Task: estimate the DFT (PBEsol) result for ZrSi5N8 (space group R-3m).
Answer: volume 9 Å3/atom

Q: What does PBE+D3(BJ) give for WMo3S3Se5 (space group P3m1) (+1.5% biaxial strain in the (0001) plane) (remark: doubtful)?
A: The CBM effective mass is 0.71 mₑ.

Task: estimate the DFT (r2SCAN) result for PdNiSi (space group F-43m).
Answer: electronic density of states near the Fermi level (within about 0.2 eV) 0.558 states/eV per atom and ⟨vF⟩ 7.269 10⁵ m/s

Task: estimate the DFT (PBEsol) result for orthorhombic CoVSi (space group Pnma) (remark: doubtful: the average over energy may be far from the value at the Fermi level itself, and can even change the other way).
Answer: electronic density of states near the Fermi level (within about 0.4 eV) 0.745 states/eV per atom

Task: estimate the GFN1-xTB (tight binding) result for rhombohedral In5PAs4 (space group R3m).
Answer: volume 28 Å3/atom

Q: What does DFT (PBE) give for monoclinic Sn2ZnGeO4 (space group Cm)?
A: The CBM effective mass is 0.52 mₑ.

Task: estimate the PET-MAD-S 1.6 (machine-learned potential) result for GaAlBP3 (space group P3m1).
Answer: volume 17 Å3/atom

Q: What does DFT (PBE) give for tetragonal NbHfSr2O6 (space group P4/mmm) (+2.25% [001] uniaxial strain, lateral dimensions fixed)?
A: The mean nearest-neighbour distance is 2.220 angstrom, the shortest center-to-vertex distance in the Sr coordination polyhedron is 2.900 angstrom and the maximum first-shell Sr–neighbour separation r_max is 2.932 angstrom.

Q: What does GW (G0W0 from PBE) give for 2H-WSSe (space group P63mc) (biaxially strained by +2% in the (0001) plane)?
A: The theoretical band gap is 1.1 eV.
Experiment gives WSSe (P3m1) an optical gap of 1.9 eV (film, 1 layer, 0 K, photoluminescence).

Q: What does HSE06@PBE give for laffittite (HgAgAsS3) (biaxially strained by -4.5% in the (001) plane, cell otherwise fixed)?
A: The theoretical minimum direct energy gap is 2.136 eV.
Experiment gives unstrained HgAgAsS3 (Cc) an optical gap of 1.9 eV (at an unstated temperature).

Q: What does DFT (PBE) give for Ge2ZrSiO6 (space group P4/mmm) (remark: doubtful)?
A: The mh* (harmonic average over directions) is 1.512 mₑ.

Q: What does WC give for CuSn (space group Pm-3m)?
A: The theoretical band gap is 0.0 eV.